Calculated properties

1. orthorhombic bismuth oxide iodate (space group Pca2$_{1}$): r2SCAN+D3 lattice constant a 5.630 Å, lattice constant b 11.047 Å, lattice constant c 5.711 Å; vs observed: a = 5.658, b = 11.039, c = 5.748 Å (296 K, diffraction, on the paper's own axes)
2. cubic AuIn$_{2}$ (space group Fm$\bar{3}$m): DFT-PBE lattice constant a 6.689 Å; vs observed: a = 6.5 Å (C1 (fluorite or antifluorite type))
3. inverse spinel copper(II) ferrite (space group Imma): PBE0 static dielectric constant 16; vs observed: CuFe2O4 (phase not stated): static permittivity 9.29 (298 K, at 6.6 cm wavelength, quenched from 1000 °C)
4. table salt, on the r2SCAN structure: r2SCANh calculated least direct gap 6.68 eV; vs observed: band gap 8.8 eV (single crystal, approximate, from Wannier-Mott exciton series limit)
5. marcasite-type RuAs2 (space group Pnnm): vdW-DF3-opt2 formation energy -0.4 eV/atom
6. monoclinic caesium carbonate (space group P2$_{1}$/c): HSEsol lattice constant a 6.033 Å, lattice constant b 9.967 Å, lattice constant c 8.246 Å, cell angle β 97.03 degrees
7. alpha-P4S3 (space group Pnma): OFR2 volume 25 Å³/atom; vs observed: volume 24.29 Å³/atom (diffraction)
8. Li2MoO4 (space group R-3): BLYP volume 14 Å³/atom; vs observed: volume 13.49 Å³/atom (150 K, diffraction)
9. gallium(III) nitride: B3LYP lattice constant a 3.211 Å, lattice constant c 5.230 Å; vs observed: a = 3.18, c = 5.16 Å
10. monoclinic hafnium dioxide: DFT-PBE volume 12 Å³/atom; vs observed: volume 11.53 Å³/atom (diffraction)
11. cubic cuprous nitride (space group Pm$\bar{3}$m): AM05 lattice constant a 3.770 Å; vs observed: a = 3.813 Å (anti-ReO3 type)
12. cubic europium (space group Im$\bar{3}$m): optB86b-vdW volume 39 Å³/atom
13. V$_{2}$CAs MAX phase: OFR2 net magnetic moment 0.0 μB/atom
14. 1T-chromium ditelluride: revPBE spin moment of Cr 2.67 μB
15. cubic potassium iodide (space group Fm$\bar{3}$m): revPBE+D3 lattice constant a 7.038 Å; vs observed: a = 7.066 Å (starting material, X-ray diffraction)
16. tetragonal CeC2 (space group I4/mmm): DFT-r2SCAN volume 16 Å³/atom; vs observed: volume 16.21 Å³/atom (diffraction)